TaMoTe4 in No. 31 by r2SCAN → V/N 27.0 A^3/atom
Mo3Ir in Pm-3n by revTPSS → V/N 15.1 A^3/atom
MgZn2Se3 in No. 9 by r2SCAN+rVV10 → V/N 23.6 A^3/atom
ScNbSi in No. 129 by revTPSS → V/N 18.3 A^3/atom
CrPt2 in No. 65 by r2SCAN → V/N 14.7 A^3/atom
Ba7SrNb4V4O24 in I-42m by HSE06 → V/N 13.0 A^3/atom
Fe7Si4O16 in No. 2 by r2SCAN+U → V/N 11.1 A^3/atom
BiIn7V8O28 in C2 by r2SCAN → V/N 13.6 A^3/atom
beta-lutetium borate by HSE06 → V/N 11.4 A^3/atom; vs lab value: volume 11.31 Å³/atom (diffraction)
Mo4Cr5 in No. 139 by r2SCAN → V/N 14.2 A^3/atom
SrPd4Al8 in No. 139 by r2SCAN+rVV10 → V/N 16.4 A^3/atom
La3Sn4 in No. 63 by r2SCAN → V/N 31.4 A^3/atom
Ba16Hf3ZrTi12O48 in No. 107 by HSE06 → V/N 13.2 A^3/atom
HfNb2Tc in No. 71 by r2SCAN → V/N 17.7 A^3/atom
Y4Ga2O in No. 139 by r2SCAN+rVV10 → V/N 22.8 A^3/atom
NaTlTe in No. 62 by r2SCAN+rVV10 → V/N 31.2 A^3/atom
LiNdS2 in No. 14 by r2SCAN+rVV10 → V/N 20.5 A^3/atom
pentamagnesium digallide (Mg5Ga2) in No. 72 by r2SCAN → V/N 20.1 A^3/atom; vs lab value: volume 20.68 Å³/atom (diffraction)
tetragonal BiOCl in P4/nmm by r2SCAN → V/N 19.2 A^3/atom; vs lab value: volume 18.52 Å³/atom (diffraction)
LiVSiO4 in Cmcm by r2SCAN+U → V/N 9.7 A^3/atom
Sc2SeS2 in No. 71 by r2SCAN → V/N 22.8 A^3/atom
Ta4NiAl in No. 125 by r2SCAN → V/N 16.3 A^3/atom
YTa2N4 in No. 63 by r2SCAN → V/N 11.7 A^3/atom
ordered Mg0.25Cd0.75Te in No. 38 by r2SCAN+rVV10 → V/N 34.3 A^3/atom
Hg7Cd24TaTe32 in No. 111 by r2SCAN+rVV10 → V/N 34.8 A^3/atom
manganese antimonate (MnSb2O6) in No. 150 by HSE06 → V/N 11.8 A^3/atom; vs lab value: volume 11.75 Å³/atom (diffraction)
YAu3Ga2 in No. 74 by r2SCAN → V/N 19.2 A^3/atom
Cs16Ag8Sc7SbBr48 in No. 225 by HSEsol → V/N 32.5 A^3/atom
Bi7ZrSb24Se48 in No. 8 by r2SCAN+rVV10 → V/N 28.1 A^3/atom
Nb8Fe in No. 69 by r2SCAN → V/N 17.3 A^3/atom
Sr5MgNb36O96 in No. 5 by r2SCAN → V/N 12.9 A^3/atom
Ca16IrSi7O32 in No. 8 by r2SCAN → V/N 13.9 A^3/atom